Computed values

At the r²SCAN+rVV10 level, tetragonal Sr2InO3Cl (P-42_1m, #113) shows a formation energy per atom of -2.65 eV per atom.

At the r2SCAN meta-GGA level, triclinic TiMoGa2Ge2 (P1, #1) shows an atomic volume of 15.4 Å³/atom.

At the HSE06 hybrid DFT level, PbHfO3 (R-3) shows a calculated energy gap of 3.94 eV. In experiments on PbHfO3 (perovskite, Pbam), the band gap is 3.4 eV (optical measurement).

At the HSE06 hybrid DFT level, Sr4Ti4Ge5O22 (P21/c) shows an atomic volume of 12.6 Å³/atom.